Au1 Be1 Sb1 [P6₃mc]
functional: LAK
volume: 21.2 Å³/atom

Ge1 O1 P2 Si1 [P2₁], (010)-plane biaxial strain: +1.5%
functional: SevenNet-l3i5+D3(BJ) (machine-learned potential)
volume: 17.0 Å³/atom

Ge1 In4 Te7 [P3̄m1]
functional: rev-vdW-DF2
volume: 30.3 Å³/atom

Al1 In2 O6 Sc1 [P6̄m2]
functional: PBE
volume: 12.3 Å³/atom

MnP-type RuAs, -1% axial strain in the [001] direction
functional: PET-OMat-S (machine-learned potential)
volume: 15.5 Å³/atom

La2 O6 Pb1 Zr1 [P2₁/c]
functional: PBEsol
volume: 15.9 Å³/atom

Bi2 Ga1 O6 Sc1 [R3̄], (0001)-plane biaxial strain: -1%
functional: PBEsol
volume: 12.4 Å³/atom

Ba1 O2 Se1 Zr1 [P4/mmm]
functional: PBEsol
volume: 19.3 Å³/atom

Nb4SbAsP2 [Pc]
functional: PBEsol
volume: 17.2 Å³/atom

Ni1 Pt1 Si2 [Pmc2₁]
functional: PBE
volume: 13.8 Å³/atom

Fe3 Mn1 [C2/m]
functional: r2SCAN
volume: 10.0 Å³/atom

Ge4 Si1 Sn1 [P3m1]
functional: r2SCAN
volume: 24.2 Å³/atom

Cd1 Hg1 Se2 [Pmn2₁]
functional: PET-MAD-S 1.6 (machine-learned potential)
volume: 29.3 Å³/atom

In6GaPAs6 [R3m]
functional: GFN1-xTB (tight binding)
volume: 27.0 Å³/atom

Bi3Se4 [R-3m]
functional: PBE+D3(BJ)
volume: 28.3 Å³/atom
measured: volume = 29.67 Å³/atom (diffraction)

Cd2Ni2Ta2O9 [P-3c1]
functional: PBE+U
volume: 12.3 Å³/atom

S2 Zr1 [P4₂/nmc]
functional: GFN1-xTB (tight binding)
volume: 21.0 Å³/atom

B1 Co1 [Pnma], (001)-plane biaxial strain: -1.6%
functional: PET-MAD-S 1.6 (machine-learned potential)
volume: 7.4 Å³/atom
measured: unstrained B1 Co1 (Pnma): volume = 7.86 Å³/atom (diffraction)

Ga1 Sn1 Zr6 [P6̄m2], (0001)-plane biaxial strain: -3%
functional: PBE
volume: 20.6 Å³/atom

O3 W1 [P4̄2₁m]
functional: PBE
volume: 14.3 Å³/atom
measured: O3 W1 (P21/c): volume = 13.22 Å³/atom (diffraction)

Ga3 In1 O6 [R3]
functional: PBEsol
volume: 10.4 Å³/atom

alpha-PbO2-type SnO₂ [Pbcn]
functional: PBE
volume: 12.6 Å³/atom
measured: SnO2 (P42/mnm): volume = 11.92 Å³/atom (diffraction)

Ge1 Si5 Sn2 [Cm], +0.8% axial strain in the [001] direction
functional: PBEsol
volume: 23.7 Å³/atom

Al1 Ga2 N5 Sc2 [R3m]
functional: PBEsol
volume: 9.9 Å³/atom